DFT results

When ZnTe (F-43m) is measured, the volume is 28.22 Å³/atom (diffraction). ZnTe (P6422) was studied in bond-order (force field) (remark: doubtful: it relaxed to a cell whose proportions differ from the given one's by over 8%), where its volume equals 24.6 Å³ per atom.